ReO3-type tungstia by r2SCAN → cell volume per atom 13.7 Å3/atom [measured: WO3 (P21/c): volume 13.24 Å³/atom (diffraction)]